Simulation summary

We ran MS-B86bl on wurtzite cadmium selenide ([11-20] axis strained uniaxially by -1.5%) and found that its total energy per atom referenced to zero strain is 1.067 meV/atom and its axial stress under uniaxial loading (tensile positive) is -0.666 GPa.

When Mn4Zn3GaGe4 in Amm2 is calculated with MACE-MPA-0 (machine-learned potential), the ΔH_f is -0.1 eV/atom.

We ran SCAN+rVV10 on Ca2CdTe3 in P-3m1 and found that its electron effective mass is 0.37 mₑ.

We ran PBEsol on Cd4ZnTe5 in R3m and found that its electron effective mass is 0.06 mₑ.

When In3Sc2Os in P4/mmm is calculated with r²SCAN+SOC, the density of states N(E) averaged over approximately E_F ± 0.2 eV is 0.475 states/eV per atom.

We ran PET-MAD-S 1.6 (machine-learned potential) on La4ZnIn in P4/mmm and found that its isotropic shear modulus μ (Hill approximation) is 9.44 GPa, its VRH Young's modulus is 24.83 GPa, its second-order elastic constant C11 is 44.17 GPa, its second-order elastic constant C12 is 29.62 GPa, its second-order elastic constant C13 is 23.71 GPa and its second-order elastic constant C33 is 18.67 GPa.

Experimentally, Sr2PbO4 (Pbam) has an optical gap of 1.75 eV (roughly, at room temperature, by diffuse reflectance, on a powder). When strontium orthoplumbate in I4/mmm is calculated with LDA, the computed lowest direct bandgap is 1.708 eV.

We ran r²SCAN+D3(BJ) on GaSF in R3m (under 8 GPa) and found that its lowest ω_opt(Γ) (< 0 if imaginary) is 126.3 cm^-1.